| crystal | symmetry | case | functional | remark | E_form [eV atom⁻¹] | experimental value |
|---|---|---|---|---|---|---|
| C14 YOs2 | #194 | - | revPBE+D3 | - | -0.28 | formation enthalpy = -0.257 eV/atom (powder, direct synthesis calorimetry at 1473 K) |
| trippkeite (copper(II) metaarsenite) | - | - | rev-vdW-DF2 | - | -1.08 | - |
| rubidium graphite | #70 | - | BEEF-vdW | - | -0.03 | formation enthalpy = -48.5 kJ/mol, or -0.0559 eV/atom (from graphite and excess metal) |
| reedmergnerite (NaSi3BO8) | - | - | LAK | - | -2.85 | - |
| antifluorite lithium telluride | - | - | HSE | - | -1.17 | formation enthalpy = -355.64 kJ/mol (298.15 K) |
| D022 VPt3 | I4/mmm | - | r²SCAN, corrected for spin-orbit coupling | - | -0.50 | formation enthalpy = -110 kJ/mol (direct synthesis calorimetry at 1473 K) |
| AgPd(IO3)3 | #2 | - | r²SCAN | - | -0.30 | - |
| Tl6SI4 | #128 | - | r²SCAN | - | -0.69 | formation enthalpy = -595 kJ/mol (at 298 K, by electromotive force measurements) |
| RbCuZrS3 | #63 | - | vdW-DF2 | - | -1.40 | - |
| Magnéli phase V5O9 | #2 | - | GGA-PBE | - | -2.34 | formation enthalpy = -3393 kJ/mol (powder, 298.15 K, combustion calorimetry) |
| Na2In2GeS6 | Cc | - | MS2 | - | -0.83 | - |
| Heusler Co2TiAl | Fm-3m | on the r2SCAN structure | RPA | from ferromagnetic hcp Co and hcp Ti | -0.48 | formation enthalpy = -220 kJ/mol (powder, 298 K, high-temperature direct synthesis calorimetry) |
| pyrite-type platinum diantimonide | #205 | - | r²SCANh | - | -0.59 | formation enthalpy = -161 kJ/mol, or -0.556 eV per atom (at 298 K, by direct synthesis calorimetry) |
| BaFe2Se3 | Pnma | - | vdW-DF3-opt2 | - | -0.87 | - |
| rutile ZnF2 | P42/mnm | - | MACE-MPA-0 (a learned potential that was trained on PBE), at its own relaxed structure and not DFT's | - | -2.29 | formation enthalpy = -764.4 kJ/mol, or -2.641 eV/atom (298 K, fluorine bomb calorimetry) |
| sodium bromate | #198 | - | rVV10 | - | -0.67 | formation enthalpy = -334.1 kJ/mol (298.15 K, National Bureau of Standards evaluation of thermochemical measurements) |
| orthorhombic LaInO3 | Pnma | - | GGA-PBE | - | -2.49 | - |
| langasite-type CTGS | - | - | revPBE | - | -2.50 | - |
| B20 PdGa | - | - | optB88-vdW | - | -0.60 | formation enthalpy = -0.742 eV per atom (give or take 0.024, by high-temperature direct synthesis calorimetry) |
| delta-niobium nitride | - | - | r²SCAN | - | -1.11 | NbN (phase not stated): formation enthalpy = -1.28 eV/atom (298 K) |
| ilmenite NaBiO3 | R-3 | - | HSE | - | -1.09 | - |
| Ru2MnGe | #225 | - | r²SCAN+rVV10 | - | -0.37 | - |
| AuTeI | #14 | - | MS2 | - | -0.11 | - |
| ScRh3 | #221 | - | HSE | - | -0.73 | formation enthalpy = -206.8 kJ/mol (powder, direct synthesis calorimetry) |